Compound  Space group  System  observed  Functional  Result
C15 CaIr<sub>2</sub>  Fd-3m  -  a = 7.53 Å (MgCu2 type)  DFT-PBEsol  lattice constant a 7.487 angstrom
rhombohedral TiNb<sub>3</sub>Li<sub>4</sub>  R-3m  substitutional Mn on the Li site (site 1 of 2), doped at 1 in 16, biaxially strained by -1% in the (111) plane  -  DFT-PBEsol  lattice constant a 8.666 angstrom; cell length c 5.394 angstrom; doped-site bond distance d<sub>avg</sub>, averaged over the 8 nearest neighbours 2.607 angstrom; lattice volume change on a per-atom basis -0.091 %
orthorhombic Mg<sub>14</sub>ZnGa  Amm2  substitutional Cu on the Mg site (site 7 of 7), on 1 of 28 sublattice sites  -  DFT-PBE  lattice constant a 9.994 angstrom; b lattice parameter 6.331 angstrom; cell length c 10.79 angstrom; doped-site bond distance d<sub>avg</sub>, averaged over the 12 nearest neighbours 3.035 angstrom; lattice volume change on a per-atom basis -2.217 %
In2NP  P3m1  -  -  DFT-PBE  lattice constant a 3.868 angstrom; cell length c 6.443 angstrom; ρ<sub>calc</sub> 5.462 g/cm^3; mean nearest-neighbour (NN) spacing 2.291 angstrom; minimum nearest-neighbour distance 2.185 angstrom
CsAlO2  Fd-3m  Ge substituting for Al, 1 in 8  -  DFT (LDA)  lattice constant a 8.113 angstrom; doped-site bond distance d<sub>avg</sub>, averaged over the 4 nearest neighbours 1.834 angstrom; lattice volume change on a per-atom basis 2.544 %
trigonal ZnSiN<sub>2</sub>  P3m1  -  -  DFT-PBEsol  lattice constant a 3.041 angstrom; cell length c 5.206 angstrom
rutile-type SiO<sub>2</sub>  -  substitutional N on the O site, doped at 1 in 16, biaxially strained by +1% in the (001) plane  -  DFT-PBE  lattice constant a 4.276 angstrom; cell length c 2.692 angstrom; doped-site bond distance d<sub>avg</sub>, averaged over the 3 nearest neighbours 1.823 angstrom; lattice volume change on a per-atom basis 0.535 %
trigonal CoSe  P-3m1  substitutional Sb on the Co site, on 1 of 18 sublattice sites  -  DFT-PBEsol  lattice constant a 3.628 angstrom; cell length c 5.122 angstrom; doped-site bond distance d<sub>avg</sub>, averaged over the 8 nearest neighbours 2.657 angstrom; lattice volume change on a per-atom basis 4.863 %
Mo4S2Se5Te  P3m1  P substituting for S (site 1 of 2), 1 in 6  -  r²SCAN+D3(BJ)  lattice constant a 3.302 angstrom; cell length c 25.75 angstrom; doped-site bond distance d<sub>avg</sub>, averaged over the 3 nearest neighbours 2.418 angstrom; lattice volume change on a per-atom basis -0.466 %
trigonal WMoSSe<sub>3</sub>  P3m1  substitutional vanadium on the Mo site, on 1 of 4 sublattice sites  -  PBE+D3(BJ)  lattice constant a 3.255 angstrom; cell length c 12.42 angstrom; doped-site bond distance d<sub>avg</sub>, averaged over the 6 nearest neighbours 2.419 angstrom; lattice volume change on a per-atom basis -0.837 %
tetragonal CrNbO<sub>4</sub>  I4<sub>1</sub>md  -  -  DFT-PBE  lattice constant a 6.646 angstrom; cell length c 6.013 angstrom; ρ<sub>calc</sub> 5.224 g/cm^3; mean nearest-neighbour (NN) spacing 1.946 angstrom; minimum nearest-neighbour distance 1.926 angstrom
trigonal Mo<sub>2</sub>SSe<sub>2</sub>Te  P-3m1  substitutional Sb on the Se site (site 1 of 2), on 1 of 12 sublattice sites  -  PBE+D3(BJ)  lattice constant a 3.296 angstrom; cell length c 25.68 angstrom; doped-site bond distance d<sub>avg</sub>, averaged over the 3 nearest neighbours 2.739 angstrom; lattice volume change on a per-atom basis 0.100 %
tetragonal CuO  P4<sub>2</sub>/mmc  substitutional F on the O site, on 1 of 16 sublattice sites  -  DFT-PBE  lattice constant a 2.958 angstrom; cell length c 5.181 angstrom; doped-site bond distance d<sub>avg</sub>, averaged over the 4 nearest neighbours 2.092 angstrom; lattice volume change on a per-atom basis 1.199 %
ZnGa2Se4  I-4  under +3% of biaxial strain in the (001) plane  unstrained ZnGa2Se4 (thiogallate, I-4): a = 5.496, c = 10.99 Å  DFT-PBE  lattice constant a 5.799 angstrom; cell length c 10.75 angstrom
rhombohedral LiSbSn<sub>2</sub>O<sub>6</sub>  R3  substitutional In on the Sn site (site 1 of 2), on 1 of 6 sublattice sites  -  DFT-PBE  lattice constant a 5.584 angstrom; cell length c 14.32 angstrom; doped-site bond distance d<sub>avg</sub>, averaged over the 6 nearest neighbours 2.231 angstrom; lattice volume change on a per-atom basis -0.629 %
rhombohedral MgCdZn<sub>3</sub>O<sub>5</sub>  R3m  substitutional P on the O site (next to 1 Cd and 3 Zn), 5% P-doped  -  DFT-PBE  lattice constant a 3.343 angstrom; cell length c 41.88 angstrom; doped-site bond distance d<sub>avg</sub>, averaged over the 4 nearest neighbours 2.330 angstrom; lattice volume change on a per-atom basis 2.438 %
Sc5AlN6  C2/m  -  -  DFT (LDA)  lattice constant a 10.25 angstrom; b lattice parameter 3.095 angstrom; cell length c 8.786 angstrom
monoclinic ordered GeS<sub>0.25</sub>Se<sub>0.75</sub>  Pm  substitutional Sb on the Ge site (site 1 of 4), 25% Sb-doped  -  rev-vdW-DF2  lattice constant a 4.484 angstrom; b lattice parameter 3.752 angstrom; cell length c 11.17 angstrom; doped-site bond distance d<sub>avg</sub>, averaged over the 3 nearest neighbours 2.814 angstrom
wurtzite AlSb  P6<sub>3</sub>mc  -  AlSb (zincblende, F-43m): density = 4.23 g/cm³  DFT-PBE  lattice constant a 4.395 angstrom; cell length c 7.232 angstrom; ρ<sub>calc</sub> 4.084 g/cm^3; mean nearest-neighbour (NN) spacing 2.696 angstrom; minimum nearest-neighbour distance 2.696 angstrom
Ge2Si3  Cm  Ga substituting for Si (site 3 of 6), 1 in 18  -  DFT-PBEsol  lattice constant a 13.01 angstrom; b lattice parameter 3.913 angstrom; cell length c 9.592 angstrom; doped-site bond distance d<sub>avg</sub>, averaged over the 4 nearest neighbours 2.416 angstrom; lattice volume change on a per-atom basis 0.563 %
Lu2Si2O7  C2/m  -  a = 6.762, b = 8.835, c = 4.711 Å (293 K, X-ray diffraction, on the paper's own axes), density = 6.23 g/cm³ (thortveitite type, monoclinic)  DFT-PBE  lattice constant a 6.817 angstrom; b lattice parameter 8.944 angstrom; cell length c 4.780 angstrom; ρ<sub>calc</sub> 6.039 g/cm^3; mean nearest-neighbour (NN) spacing 1.749 angstrom; conventional-cell β 102.2 °
CdS  -  (11-20)-oriented slab, around 8 Å in thickness  -  DFT-PBEsol  lattice constant a 6.721 angstrom; b lattice parameter 7.153 angstrom; mean nearest-neighbour (NN) spacing 2.463 angstrom; separation of the outermost nuclei along the surface normal 6.479 angstrom
Cu2ZnSnSe4  I-42m  Pt substituting for Cu, 12.5% Pt  -  DFT-PBEsol  lattice constant a 5.665 angstrom; cell length c 11.43 angstrom; doped-site bond distance d<sub>avg</sub>, averaged over the 4 nearest neighbours 2.446 angstrom; lattice volume change on a per-atom basis 0.921 %
monoclinic ordered Sc<sub>0.125</sub>Al<sub>0.875</sub>N  Pm  -  -  DFT-PBE  lattice constant a 5.523 angstrom; b lattice parameter 3.180 angstrom; cell length c 10.16 angstrom
tetragonal SnCdSe<sub>2</sub>  P4/mmm  substitutional Ga on the Cd site, on 1 of 8 sublattice sites  -  DFT (r2SCAN)  lattice constant a 4.139 angstrom; cell length c 5.841 angstrom; doped-site bond distance d<sub>avg</sub>, averaged over the 6 nearest neighbours 3.027 angstrom; lattice volume change on a per-atom basis -0.066 %
tetragonal Fe<sub>2</sub>Pt<sub>3</sub>Ni<sub>3</sub>  P-4m2  -  -  DFT-PBE  lattice constant a 3.730 angstrom; cell length c 7.554 angstrom
trigonal TiPt<sub>2</sub>Se<sub>6</sub>  P-3m1  -  -  PBE+D3(BJ)  lattice constant a 3.688 angstrom; cell length c 15.66 angstrom
monoclinic ordered Ge<sub>2.5</sub>Si<sub>2.5</sub>C  Pm  substitutional Ga on the Ge site (site 2 of 5), on 1 of 20 sublattice sites  -  DFT-PBEsol  lattice constant a 6.406 angstrom; b lattice parameter 3.616 angstrom; cell length c 9.219 angstrom; doped-site bond distance d<sub>avg</sub>, averaged over the 4 nearest neighbours 2.331 angstrom; lattice volume change on a per-atom basis -0.131 %
AlN  -  nanosheet  -  DFT-PBE  lattice constant a 3.127 angstrom; separation of the outermost nuclei along the surface normal 0.000 angstrom
dhcp Co  P63/mmc  -  Co (ε, hexagonal, P63/mmc): density = 8800 kg/m³  DFT-PBE  lattice constant a 2.491 angstrom; cell length c 8.071 angstrom; ρ<sub>calc</sub> 9.026 g/cm^3; mean nearest-neighbour (NN) spacing 2.478 angstrom; minimum nearest-neighbour distance 2.478 angstrom
orthorhombic PtPdSi<sub>2</sub>  Pmn2<sub>1</sub>  substitutional Zn on the Pt site, 25% Zn-doped  -  DFT-PBEsol  lattice constant a 3.560 angstrom; b lattice parameter 5.520 angstrom; cell length c 6.007 angstrom; doped-site bond distance d<sub>avg</sub>, averaged over the 10 nearest neighbours 2.643 angstrom; lattice volume change on a per-atom basis 0.243 %
trigonal ordered HfS<sub>0.5</sub>Se<sub>1.5</sub>  P3m1  substitutional Br on the S site, on 1 of 4 sublattice sites  -  PBE+D3(BJ)  lattice constant a 3.686 angstrom; cell length c 12.16 angstrom; doped-site bond distance d<sub>avg</sub>, averaged over the 3 nearest neighbours 2.787 angstrom; lattice volume change on a per-atom basis 0.887 %